Calculated properties

According to r2SCAN+D4, trigonal Ba3NiTa2O9 (P-3m1) has a site-resolved spin magnetic moment of Ni of 1.69 μB. At the LDA level, BaGd2ZnO5 (Pnma) shows a formation energy of -3.18 eV atom⁻¹. According to LAK, monoclinic NaV2O4 (C2/c) has a formation energy of -2.56 eV atom⁻¹. At the HSEsol level, jadarite (NaLiHSiB3O8) shows a cell parameter a of 6.718 Å, a b-axis lattice constant of 13.760 Å, a cell length c of 7.655 Å and a lattice parameter β of 124.38 °. According to r2SCANh, A15 Cr3Si has a site-resolved spin magnetic moment of Cr of 3.11 μB. According to revTPSS, RuGa2 (Fddd) has a volume of 13.8 Å³ per atom. At the r2SCAN+D4 level, monoclinic Pb2NbO2(SeO3)2Cl (P2_1) shows a cell parameter a of 8.516 Å, a b-axis lattice constant of 5.417 Å, a cell length c of 10.751 Å and a lattice parameter β of 111.71 °. According to r2SCAN0, rhombohedral LiNO3 (R-3c) has a cell parameter a of 4.638 Å and a cell length c of 14.931 Å. In experiments on LiNO3 (R-3c), a = 4.68, c = 15.23 Å (G0_1 type). At the PBEsol level, rhombohedral NaYbS2 (R-3m) (remark: in its own antiferromagnetic order) shows a net spin moment of 0.00 Bohr magnetons per atom. Experimentally, it has a saturation moment per atom of 0.4 μB (in a saturating field, in the basal plane, high-field magnetization). At the optB88-vdW level, triclinic K2Mn(SO4)2·2H2O (P-1) shows a cell parameter a of 6.506 Å, a b-axis lattice constant of 7.273 Å, a cell length c of 10.727 Å, an α of 72.68 °, a lattice parameter β of 74.30 ° and a unit cell angle ∠(a, b) of 70.33 °. According to revPBE, rutile MgF2 has a static dielectric constant κ of 5.9. Experimentally, it has a static permittivity of 5.1. According to RPA, orthorhombic ZrPt (Cmcm) (single point on the r2SCAN geometry) (remark: from hcp Zr) has a formation energy of -1.13 eV atom⁻¹. Experimentally, ZrPt (Cmcm) has a formation enthalpy of -190 kJ/mol. According to r2SCANh, rutile-type IrO2 has a site-resolved spin magnetic moment of Ir of 0.36 μB. According to rev-vdW-DF2, tetragonal GdRh2Si2 (I4/mmm) has a site-resolved spin magnetic moment of Gd of 7.00 μB. At the B3LYP level, Ba2GdInTe5 (Cmc21) shows a theoretical E_gap of 1.83 eV. According to optB86b-vdW, hexagonal graphite (C) has a volume of 8.8 Å³ per atom. In experiments on it, the volume is 8.82 Å³/atom (diffraction). At the HSE06 level, bismite (Bi2O3) shows a cell parameter a of 5.840 Å, a b-axis lattice constant of 8.412 Å, a cell length c of 7.555 Å and a lattice parameter β of 113.17 °. In the lab, it shows a = 5.849, b = 8.164, c = 7.504 Å (alpha, monoclinic, 300 K, synchrotron powder XRD, on the paper's own axes). According to optB86b-vdW, orthorhombic TiOCl (Pmmn) has a net spin moment of 0.00 Bohr magnetons per atom. At the PBE+D3 level, hexagonal FeGe (P6/mmm) shows a cell parameter a of 4.919 Å and a cell length c of 4.003 Å. As measured, FeGe (P6/mmm) has a = 4.993, c = 4.053 Å (B35 (CoSn-type) kagome, single crystal, 270 K, synchrotron single-crystal XRD). At the HSEsol level, CaCu5-type LaNi5 (P6/mmm) shows a formation energy of -0.29 eV atom⁻¹. In the lab, it shows a formation enthalpy of -161.4 kJ/mol (298 K, Al solution calorimetry). At the GLLB-SC level, Cs3Cu2I5 (Pnma) (on the r2SCAN+rVV10 structure) shows a theoretical E_g^dir of 4.85 eV. When it is measured, the optical gap is 4.25 eV (as the lowest-energy peak, at 10 K, by photoluminescence excitation spectroscopy, on a single crystal). According to HSE06, M'-YTaO4 (P2/c) has a theoretical E_g^dir of 6.14 eV. Experiment gives YTaO4 (C2/c) a band gap of 5.0 eV (transmittance). According to HSE06, scheelite-type ZrGeO4 has a stiffness matrix element C33 of 322 GPa, a stiffness matrix element C44 of 79.7 GPa and a stiffness matrix element C66 of 110 GPa. According to revPBE, rhombohedral Ca2N (R-3m) has a stiffness matrix element C33 of 51.0 GPa, a stiffness matrix element C44 of 3.1 GPa and a stiffness matrix element C66 of 34.7 GPa.